hexagonal Al5C3N (space group P63mc) was studied in evGW0@r²SCAN, where its calculated band gap equals 1.7 eV. In experiments on Al5C3N (alloy, P63/mmc), the band gap is 2.2 eV.
Within DFT-PBEsol, orthorhombic BiSbIn2O6 (space group Pmn21) (-1% [001] uniaxial strain) is found to have a lowest optical phonon at the zone centre (negative if imaginary) of 69.48 cm⁻¹, a mean electronic relative permittivity of 6.353 and a long-wavelength refractive index (mean over directions) of 2.521.
rhombohedral CsRb2BiF6 (space group R3) was studied in DFT-r2SCAN, where its formation energy equals -2.8 eV/atom.
trigonal Sc6O (space group P-31m) (at p = 0.5 GPa) was studied in optB88-vdW, where its calculated band gap equals 0.0 eV.